First-principles data

Crystal  Symmetry  Case  measured  Theory  Remark  Result
chalcopyrite CdSiP<sub>2</sub>  -  ε_[110] = -0.8%, uniaxial  unstrained CdSiP2 (chalcopyrite, I-42d): band gap 2.2 eV (298 K)  GW (G0W0@r²SCAN)  -  calculated bandgap 2.06 eV
Nb2Pd3Pt3  Pmmm  -  -  r²SCAN  -  average volume per atom 15.4 Å³ per atom
NaAs3O4Br2  Amm2  -  -  MACE-MPA-0 (machine-learned potential)  -  lowest Γ-point phonon frequency excluding acoustic modes (imaginary reported as negative) -136.5 cm^-1
tetragonal ordered Sr<sub>0.5</sub>Ca<sub>0.5</sub>FeO<sub>2</sub>  I4/mmm  -  -  r²SCAN+SOC  -  net magnetic moment μ 0.91 μB/atom
antifluorite Mg2Ge  Fm-3m  -1% uniaxial strain along [001]  unstrained Mg2Ge (fluorite, Fm-3m): smallest direct gap 1.6 eV (Γ15 to Γ1 transition, from optical spectra)  PBEsol  -  calculated lowest direct bandgap 1.078 eV
monoclinic C<sub>7</sub>H<sub>5</sub>Sb  Pc  -  -  HISS+SOC  -  calculated bandgap 1.91 eV
Sc2SeTe2  R3m  -  -  HSE06  -  calculated bandgap 1.03 eV
SrPbO3  I4/mcm  -  SrPbO3 (Pnma): volume 14.54 Å³/atom (diffraction)  PBEsol  -  average volume per atom 14.7 Å³ per atom
Gd3NbO7  C2221  at 15 GPa  -  PBEsol  -  average volume per atom 12.4 Å³ per atom
HfV2C2  P3m1  on the lattice of HfTi2C2  -  PBEsol  -  net magnetic moment μ 0.11 μB/atom
tetragonal MnRh<sub>2</sub>Al intermetallic  P4/mmm  -  -  LDA  -  average volume per atom 12.9 Å³ per atom
triclinic BaAg<sub>2</sub>VTeS<sub>2</sub>Se  P1  lattice parameters set to BaAg<sub>2</sub>HfTeS<sub>2</sub>Se values  -  PBEsol  -  density of states within about 0.2 eV of the Fermi energy 0.429 states/eV per atom; spin polarization near the Fermi level 99.98 %; maximum local spin moment 1.043 Bohr magnetons
rhombohedral KFeF<sub>6</sub> (potassium iron fluoride)  R-3  -  -  RS-DDH  -  maximum local spin moment 2.832 Bohr magnetons
tetragonal Mn<sub>2</sub>Hf<sub>2</sub>CSi<sub>2</sub>  I4/mmm  spin-unpolarized  -  AM05  -  density of states within about 0.4 eV of the Fermi energy 0.862 states/eV per atom
hexagonal ordered Cs<sub>2</sub>KSb<sub>0.5</sub>P<sub>0.5</sub>  P-6m2  -  -  PBEsol  doubtful: the gap is so narrow that the bands may be inverted  effective mass of electrons 0.16 m0
ZrPd2CoSi4  Pm  -  -  r²SCAN  -  density of states within about 0.2 eV of the Fermi energy 0.353 states/eV per atom
triclinic Tl<sub>2</sub>YBiS<sub>4</sub> (thallium yttrium bismuth sulfide)  P-1  -  -  r²SCAN  doubtful: it includes the strain energy of another functional's geometry  E<sub>form</sub> -0.93 eV atom⁻¹
tetragonal TmBi<sub>2</sub>O<sub>4</sub>Cl  P4/mmm  -  -  LDA+U  -  net magnetic moment μ 0.25 μB/atom
tetragonal Ti<sub>4</sub>MoPt<sub>3</sub> intermetallic  P4/mmm  lattice parameters set to Ti<sub>4</sub>MoCo<sub>3</sub> values  -  PBEsol  -  density of states within about 0.2 eV of the Fermi energy 1.048 states/eV per atom
tetragonal Hg<sub>2</sub>SiS<sub>4</sub>  I-42m  -  -  vdW-DF2  -  Debye temperature from elastic wave velocities 177.8 K
rhombohedral Ca<sub>4</sub>Co<sub>3</sub>Ir<sub>3</sub>Pb<sub>2</sub> intermetallic  R-3m  ε<sub>biax</sub> = +3% in the (0001) plane, all other strains zero  -  PBEsol  -  net magnetic moment μ 0.28 μB/atom
AmOCl  P4/nmm  +0.75% uniaxial strain along [110]  -  mBEEF  doubtful  density of states within about 0.2 eV of the Fermi energy 1.484 states/eV per atom; spin polarization near the Fermi level 100 %
orthorhombic ZnSiSb<sub>2</sub>  Pna2<sub>1</sub>  -  -  PET-OMAD-S (machine-learned potential)  without LO-TO splitting  ω<sub>max</sub>(Γ) 342 cm^-1
tetragonal Mn<sub>2</sub>Pt<sub>3</sub> intermetallic  I4/mmm  -  -  PBEsol  not the ground state  calculated bandgap 0.00 eV